We ran r2SCAN+U on the (101) surface of MgNi2O4 [Imma] (on: anion) and found that its adsorption energy of H on an anion is -2.12 eV.
We ran HSE06 on SrZnO2 [Pnma] and found that its calculated band gap is 3.85 eV. Experiment gives SrZnO2 (Pnma) a band gap of 3.95 eV (nanostructure, optical absorption edge).
When Sc2Hf8Sn2N9(001) [P4/mmm] is calculated with r2SCAN, the surface energy is 0.90 J/m².
We ran r2SCAN on Ga5V4O16(PO4)·H2O [P1] and found that its depth of the self-trapped hole's level is 2.96 eV, its hole self-trapping energy is 1.55 eV and its depth of the level of a hole self-trapped on O is 2.96 eV.
When MoB(101) [Pnma] is calculated with r2SCAN, the surface energy is 2.72 J/m².
We ran the study of doping limits (r2SCAN+rVV10, against HSE06's band edges) on HgRh2Se4 [Fd-3m] and found that its p-type doping limit above the valence-band top is -0.09 eV and its n-type doping limit below the conduction-band bottom is -0.10 eV.
We ran r2SCAN on ordered HfZnGe0.5Si0.5(011) [Pmn21] and found that its surface energy is 1.37 J/m².
When Si on Ga's site in zinc-blende GaN [F-43m] is calculated with the study of a defect (r2SCAN, against HSE06's band edges), the defect's formation energy in mid-gap, under the growth that favours it is -0.60 eV.
We ran r2SCAN+rVV10 on ordered SbTe0.5Se2.5(010) [Cmcm] and found that its surface energy is 0.17 J/m².
When PdRuO4(201) [Cmmm] is calculated with r2SCAN, the surface energy is 1.24 J/m².
We ran r2SCAN+U on Ba4Mn3Po(PO4)8 [C2/m] (remark: the magnetic order is undecided) and found that its largest atomic moment is 2.63 μB, its magnetisation is 0.05 T and its lead of parallel spins over the best other order is -3 meV per magnetic atom.
We ran HSE06 on NaAg3O4 [Pm-3n] and found that its density is 6.74 g/cm³ and its energy above competing phases is 142 meV/atom.